* Ga3S4Sb (I4/mmm, No. 139), -4.5% biaxial strain in the (001) plane: DFT (r2SCAN) lattice parameter a 5.185 Å, unit cell dimension c 11.15 Å, density ρ 5.085 g/cm^3, average nearest-neighbor distance 2.578 Å, shortest S–neighbor distance in the first coordination shell 2.547 Å, longest center-to-vertex distance in the S coordination polyhedron 3.030 Å
* K3TaO8 (I-42m), +0.75% biaxial strain in the (001) plane: DFT (r2SCAN) lattice parameter a 6.856 Å, unit cell dimension c 7.736 Å, density ρ 3.892 g/cm^3, average nearest-neighbor distance 1.841 Å, shortest K–neighbor distance in the first coordination shell 2.690 Å, longest center-to-vertex distance in the K coordination polyhedron 2.802 Å; vs experiment: unstrained K3TaO8 (K3CrO8 type, I-42m): a = 6.79, c = 7.9 Å
* tetraindium triselenide (Pnnm, No. 58), +1.2% biaxial strain in the (001) plane: DFT (PBEsol) lattice parameter a 12.43 Å, unit-cell parameter b 15.04 Å, unit cell dimension c 4.107 Å, density ρ 6.024 g/cm^3, average nearest-neighbor distance 2.724 Å, shortest Se–neighbor distance in the first coordination shell 2.650 Å; vs experiment: In4Se3 (Pnnm): a = 12.308 Å (single crystal, single-crystal X-ray diffraction, on the paper's own axes)
* MoSe4Ta, 2D slab, -1.5% uniaxial strain in its plane, at right angles to a shortest lattice vector: DFT (PBE) lattice parameter a 3.417 Å, unit-cell parameter b 5.819 Å, average nearest-neighbor distance 2.564 Å, height difference Δz between the highest and lowest atoms 3.359 Å, shortest Se–neighbor distance in the first coordination shell 2.556 Å, longest center-to-vertex distance in the Se coordination polyhedron 2.587 Å
* 24R-carborundum (R3m, No. 160): DFT (PBEsol) lattice parameter a 3.081 Å, unit cell dimension c 60.45 Å, density ρ 3.216 g/cm^3, average nearest-neighbor distance 1.887 Å, shortest C–neighbor distance in the first coordination shell 1.886 Å, longest center-to-vertex distance in the C coordination polyhedron 1.894 Å; vs experiment: a = 3.08, c = 52.89 Å (21R); SiC (phase not stated): density 3.2 g/cm³ (fiber)
* ordered Na0.5Li0.5MnO2 (Imma, No. 74): PBE+U lattice parameter a 6.115 Å, unit-cell parameter b 8.665 Å, unit cell dimension c 6.165 Å
* GeSc2Se2Te2 (Pmm2, No. 25), +0.75% biaxial strain in the (010) plane: DFT (PBE) lattice parameter a 5.706 Å, unit-cell parameter b 5.726 Å, unit cell dimension c 11.62 Å, density ρ 5.038 g/cm^3, average nearest-neighbor distance 2.763 Å, shortest Te–neighbor distance in the first coordination shell 2.817 Å
* gallium monophosphide (R-3m, No. 166): DFT (PBEsol) lattice parameter a 3.830 Å, unit cell dimension c 19.07 Å, density ρ 4.141 g/cm^3, average nearest-neighbor distance 2.287 Å, shortest Ga–neighbor distance in the first coordination shell 2.369 Å, longest center-to-vertex distance in the Ga coordination polyhedron 2.449 Å; vs experiment: GaP (F-43m): density 4.13 g/cm³ (theoretical density)
* TiMo (Pm-3m): DFT (r2SCAN) lattice parameter a 3.153 Å, density ρ 7.622 g/cm^3, average nearest-neighbor distance 2.730 Å
* FePt6Zn5B3 (Cmcm): DFT (PBE) lattice parameter a 2.742 Å, unit-cell parameter b 27.87 Å, unit cell dimension c 10.60 Å
* N4NbTiV2 (P3m1, No. 156), -3% biaxial strain in the (0001) plane: DFT (PBEsol) lattice parameter a 3.364 Å, unit cell dimension c 8.377 Å, density ρ 6.040 g/cm^3, average nearest-neighbor distance 1.943 Å, shortest V–neighbor distance in the first coordination shell 1.942 Å, longest center-to-vertex distance in the V coordination polyhedron 2.155 Å
* Nb2O10TaV (Pm, No. 6): DFT (PBEsol) lattice parameter a 3.925 Å, unit-cell parameter b 3.772 Å, unit cell dimension c 12.65 Å, density ρ 5.123 g/cm^3, average nearest-neighbor distance 1.827 Å, conventional unit-cell parameter β 90.05 degrees
* B2Fe3Ni (Fmm2, No. 42), +2% biaxial strain in the (001) plane: DFT (LDA) lattice parameter a 4.174 Å, unit-cell parameter b 7.068 Å, unit cell dimension c 6.900 Å, density ρ 8.087 g/cm^3, average nearest-neighbor distance 2.107 Å, shortest Fe–neighbor distance in the first coordination shell 2.104 Å
* BaBrCu2P (I4mm, No. 107): DFT (PBE) lattice parameter a 4.146 Å, unit cell dimension c 14.45 Å, density ρ 5.017 g/cm^3, average nearest-neighbor distance 2.705 Å
* CuNa3O2 (Ibam, No. 72): DFT (PBEsol) lattice parameter a 5.281 Å, unit-cell parameter b 10.45 Å, unit cell dimension c 5.915 Å, density ρ 3.346 g/cm^3, average nearest-neighbor distance 2.100 Å, shortest Cu–neighbor distance in the first coordination shell 1.870 Å
* bismuth sulphide, 2D slab: DFT (PBE) lattice parameter a 4.052 Å, average nearest-neighbor distance 2.797 Å, height difference Δz between the highest and lowest atoms 6.637 Å
* Ni6O8Sc (P-1, No. 2): PBE+U lattice parameter a 6.520 Å, unit-cell parameter b 6.554 Å, unit cell dimension c 6.578 Å
* wurtzite zinc monoselenide, +1% uniaxial strain along [0001]: DFT (PBEsol) lattice parameter a 3.964 Å, unit cell dimension c 6.595 Å, density ρ 5.342 g/cm^3, average nearest-neighbor distance 2.440 Å, shortest Se–neighbor distance in the first coordination shell 2.440 Å, longest center-to-vertex distance in the Se coordination polyhedron 2.452 Å; vs experiment: unstrained ZnSe (wurtzite, P63mc): a = 3.98, c = 6.53 Å, density 5.26 g/cm³ (300 K)
* NaPd3 (I4/mmm, No. 139), +2% biaxial strain in the (001) plane: DFT (PBEsol) lattice parameter a 4.019 Å, unit cell dimension c 7.695 Å, density ρ 9.143 g/cm^3, average nearest-neighbor distance 2.782 Å, shortest Pd–neighbor distance in the first coordination shell 2.782 Å, longest center-to-vertex distance in the Pd coordination polyhedron 2.842 Å
* MoRu (P-6m2), at 5 GPa: DFT (r2SCAN) lattice parameter a 2.737 Å, unit cell dimension c 4.403 Å, density ρ 11.45 g/cm^3, average nearest-neighbor distance 2.710 Å, shortest Ru–neighbor distance in the first coordination shell 2.710 Å, longest center-to-vertex distance in the Ru coordination polyhedron 2.737 Å
* BiIn3O6 (R3, No. 146): DFT (PBEsol) lattice parameter a 5.653 Å, unit cell dimension c 14.73 Å, density ρ 7.934 g/cm^3, average nearest-neighbor distance 2.161 Å, shortest O–neighbor distance in the first coordination shell 2.124 Å, longest center-to-vertex distance in the O coordination polyhedron 2.433 Å
* CHfNNb (R3m, No. 160): DFT (PBE) lattice parameter a 3.194 Å, unit cell dimension c 15.74 Å, density ρ 10.66 g/cm^3, average nearest-neighbor distance 2.246 Å, shortest N–neighbor distance in the first coordination shell 2.282 Å, longest center-to-vertex distance in the N coordination polyhedron 2.288 Å
* Al2CuNi (Imm2, No. 44): DFT (PBE) lattice parameter a 2.774 Å, unit-cell parameter b 7.869 Å, unit cell dimension c 4.811 Å, density ρ 5.572 g/cm^3, average nearest-neighbor distance 2.508 Å
* hexagonal gallium monotelluride (P6_3/mmc, No. 194): rev-vdW-DF2 lattice parameter a 4.104 Å, unit cell dimension c 16.88 Å, density ρ 5.325 g/cm^3, average nearest-neighbor distance 2.572 Å, closest interatomic contact involving gallium 2.450 Å; vs experiment: a = 4.06, c = 16.96 Å (GaS type); GaTe (monoclinic, C2/m): density 5.44 g/cm³
* 1T-SnSe2 (P-3m1), +3% biaxial strain in the (0001) plane: PBE+D3(BJ) lattice parameter a 3.957 Å, unit cell dimension c 5.762 Å, density ρ 5.880 g/cm^3, average nearest-neighbor distance 2.764 Å, shortest Se–neighbor distance in the first coordination shell 2.764 Å, longest center-to-vertex distance in the Se coordination polyhedron 2.764 Å; vs experiment: unstrained SnSe2 (P-3m1): a = 3.81, c = 6.14 Å (single crystal); unstrained SnSe2 (trigonal, P-3m1): density 6.01 g/cm³
* lanthanum lutetium oxide (Pnma, No. 62), +1.5% uniaxial strain along [010]: DFT (PBE) lattice parameter a 5.986 Å, unit-cell parameter b 8.525 Å, unit cell dimension c 5.799 Å, density ρ 8.122 g/cm^3, average nearest-neighbor distance 2.244 Å, shortest Lu–neighbor distance in the first coordination shell 2.194 Å
* MgCdHg3ZnTe6 (P1), +3.6% uniaxial strain along [010]: DFT (r2SCAN) lattice parameter a 7.457 Å, unit-cell parameter b 8.190 Å, unit cell dimension c 7.893 Å, density ρ 6.323 g/cm^3, average nearest-neighbor distance 2.760 Å, shortest Mg–neighbor distance in the first coordination shell 2.786 Å
* Co3Cu (C2/m): DFT (PBE) lattice parameter a 8.373 Å, unit-cell parameter b 2.502 Å, unit cell dimension c 4.355 Å, density ρ 8.892 g/cm^3, average nearest-neighbor distance 2.477 Å, conventional unit-cell parameter β 100.3 degrees
* CoFe6Pt (P4/mmm, No. 123): DFT (PBE) lattice parameter a 4.112 Å, unit cell dimension c 5.829 Å, density ρ 9.928 g/cm^3, average nearest-neighbor distance 2.499 Å, shortest Co–neighbor distance in the first coordination shell 2.477 Å, longest center-to-vertex distance in the Co coordination polyhedron 2.477 Å
* wurtzite indium monoarsenide: DFT (PBE) lattice parameter a 4.368 Å, unit cell dimension c 7.175 Å, density ρ 5.314 g/cm^3, average nearest-neighbor distance 2.678 Å, closest interatomic contact involving indium 2.678 Å; vs experiment: a = 4.274 Å (wurtzite); InAs (F-43m): density 5.66 g/cm³ (300 K)
* HgZnAsI (P3m1): PBE+D3(BJ) lattice parameter a 4.227 Å, unit cell dimension c 7.576 Å, density ρ 6.627 g/cm^3, average nearest-neighbor distance 2.617 Å
* ordered PbZr0.5Ti0.5O3 (R3m, No. 160): DFT (PBE) lattice parameter a 5.777 Å, unit cell dimension c 14.40 Å, density ρ 7.778 g/cm^3, average nearest-neighbor distance 2.063 Å, closest interatomic contact involving lead 2.466 Å